ZrHfNbN$_{3}$ in P3m1 | HSE12s | calculated VBM–CBM gap 0.00 eV
Mg3ZrTi2N6 in C2/m | DD-RSH-CAM | calculated VBM–CBM gap 1.77 eV
CaSc$_{2}$Ir$_{3}$ in P4/mmm | HSE12s | calculated VBM–CBM gap 0.00 eV
Sr$_{2}$GaNbO$_{6}$ in Fm$\bar{3}$m | hybrid DFT (HSE06) | calculated VBM–CBM gap 4.86 eV; vs measured: Sr2GaNbO6 (I4/m): band gap 3.8 eV (powder, diffuse reflectance)
RbKLi2Te2 in P4mm | DFT (r2SCAN) | calculated VBM–CBM gap 2.95 eV
Cd2Zn3Al in R-3m | r²SCAN+D3(BJ) | calculated VBM–CBM gap 0.00 eV
GeNH$_{6}$F in R3m | HSE06+D3 | calculated VBM–CBM gap 6.48 eV
InGaSSe2 in Cc | HISS | calculated VBM–CBM gap 2.85 eV